1. bismuth telluride Bi2Te [P4/nmm]: PBE+D3(BJ) atomic volume 29.9 A^3/atom
2. hafnium zirconium oxide HfZrO4 [P2_12_12]: RPBE atomic volume 12.9 A^3/atom
3. chromium iron boride CrFeB2 [I4_1md], +1% [110] uniaxial strain: PBE atomic volume 8.3 A^3/atom
4. FeNa2S2O6 [C2/m]: PBE+U atomic volume 12.9 A^3/atom
5. MoPdGe [P4/nmm]: PBEsol atomic volume 15.6 A^3/atom
6. In2NSb [P-4m2]: PET-OMAD-S (machine-learned potential) atomic volume 23.6 A^3/atom
7. Nb8AsP7 [C2]: MACE-MPA-0 (machine-learned potential) atomic volume 15.8 A^3/atom
8. Li-Cd-Au-Sn compound LiCdAuSn [F-43m]: PET-OMat-S (machine-learned potential) atomic volume 19.9 A^3/atom
9. In3Al2As5 [I-4m2]: AM05 atomic volume 26.5 A^3/atom
10. ZrTi2N3 [P-3m1]: PBE atomic volume 10.4 A^3/atom
11. Ni7PdGe7Si [Pm], biaxially strained by +0.8% in the (001) plane: SevenNet-l3i5 (machine-learned potential) atomic volume 13.8 A^3/atom
12. TaSiC2 [P63mc], at 6 GPa: r²SCAN atomic volume 11.9 A^3/atom
13. Sr-Mg compound SrMg3 [P6_3/mmc]: PBE atomic volume 30.1 A^3/atom
14. rock-salt YAs, -2.25% [001] uniaxial strain: PBE atomic volume 24.3 A^3/atom [experiment: unstrained YAs (Fm-3m): volume 24.21 Å³/atom (diffraction)]
15. sodium yttrium bromide Na3YBr6 [Fm-3m]: MACE-MPA-0 (machine-learned potential) atomic volume 36.1 A^3/atom
16. α-Si3N4 [P31c], -2.4% [0001] uniaxial strain: GFN1-xTB (tight binding) atomic volume 11.3 A^3/atom [experiment: unstrained Si3N4 (P31c): volume 10.49 Å³/atom (diffraction)]